r2SCAN+rVV10 gives fluorite-type nickel disilicide a volume of 13.0 Å³/atom. Experiment gives it a volume of 13.17 Å³/atom (diffraction).
rVV10 predicts that Sc3BiSeTe5 in Cm (-2% biaxial strain in the (100) plane) has a volume of 30.3 Å³/atom.
mBEEF predicts that MgCd<sub>2</sub>HgS<sub>4</sub> in I-42m (-0.5% equibiaxial strain in (001)) has a volume of 24.9 Å³/atom.
hybrid DFT (HSE06) predicts that MoWAu10 in C2/m has a volume of 17.6 Å³/atom.
LAK gives cubic perovskite BaFeO<sub>3</sub> a volume of 12.7 Å³/atom. Experimentally, BaFeO3 (R3m) has a volume of 13.08 Å³/atom (293 K, diffraction).
Hartree-Fock predicts that Ag<sub>2</sub>CdGeSeTe<sub>3</sub> in Cm (uniaxial [100] strain of +2%) has a volume of 35.2 Å³/atom.
DFT-PBEsol predicts that TiRh2Li in P4/mmm has a volume of 13.1 Å³/atom.
HISS gives Al<sub>7</sub>As<sub>4</sub>Sb<sub>3</sub> in R3m a volume of 25.3 Å³/atom.
GFN1-xTB (tight binding) predicts that SnGe<sub>4</sub>Si in Imm2 has a volume of 25.2 Å³/atom.
SevenNet-0 (machine-learned potential) gives PdRuF<sub>6</sub> in R-3 a volume of 14.2 Å³/atom.
DFT-PBEsol predicts that Y2Zn4Al3Ga in C222 has a volume of 17.7 Å³/atom.
SevenNet-0 (machine-learned potential) predicts that YCO3F in P-62m has a volume of 11.1 Å³/atom.
hybrid DFT (HSE06) gives NaBiOTe in P4/nmm a volume of 22.3 Å³/atom.
DFT-PBEsol predicts that YNi2Ga2C in P4/mmm has a volume of 13.4 Å³/atom.
DFT (r2SCAN) predicts that Ag2In2Sb in P-3m1 has a volume of 24.4 Å³/atom.
r2SCAN+D3(BJ) predicts that Mg<sub>2</sub>Al<sub>2</sub>S<sub>3</sub>Te<sub>2</sub> in P-3m1 (at 3 gigapascals) has a volume of 22.4 Å³/atom.
DFT-PBEsol gives Ba<sub>2</sub>SrIn<sub>2</sub>As<sub>4</sub> in C2/m a volume of 29.1 Å³/atom.
hybrid DFT (HSE06) gives TaNiGa in F-43m (+2% equibiaxial strain in (001)) a volume of 15.8 Å³/atom.
DFT (r2SCAN) predicts that Ta2MoN3 in R32 (-1% uniaxial strain along [0001]) has a volume of 10.5 Å³/atom.
DFT-PBEsol gives SnHfS<sub>2</sub>Se<sub>2</sub> in C2 a volume of 27.1 Å³/atom.
r2SCAN+D4 predicts that BaHBrCl in Pm has a volume of 26.8 Å³/atom.
hybrid DFT (HSE06) predicts that LaHfCu<sub>2</sub> in P4/mmm has a volume of 20.5 Å³/atom.
PET-OMAD-S (machine-learned potential) gives NaIn<sub>3</sub>P<sub>2</sub>Se<sub>2</sub> in P-4m2 a volume of 27.9 Å³/atom.
HISS+SOC gives Ga2AlN2Sb in Cm a volume of 14.8 Å³/atom.
r2SCAN+D4 predicts that AgGaBr<sub>4</sub> in C2 has a volume of 31.8 Å³/atom.
optPBE-vdW predicts that In<sub>4</sub>Bi<sub>3</sub>N in P-43m has a volume of 33.0 Å³/atom.
DFT-PBEsol gives Pt2Pd2Mg in Immm (remark: doubtful: it relaxed to a cell whose proportions differ from the given one's by over 8%) a volume of 14.9 Å³/atom.
r2SCAN+rVV10 predicts that NbRu in Pmmn has a volume of 16.1 Å³/atom. When NbRu (P4/mmm) is measured, the volume is 15.21 Å³/atom (diffraction).
DFT-PBEsol predicts that TiSi<sub>3</sub>C<sub>4</sub> in P3m1 has a volume of 11.0 Å³/atom.
vdW-DF-C09 predicts that Cd<sub>2</sub>HgZn<sub>3</sub>Se<sub>6</sub> in P3m1 has a volume of 25.3 Å³/atom.
PET-OMat-S (machine-learned potential) predicts that MgYIr<sub>2</sub>Ga<sub>2</sub> in P-3m1 has a volume of 17.9 Å³/atom.
SOGGA gives Hg2OTe in Cm a volume of 23.4 Å³/atom.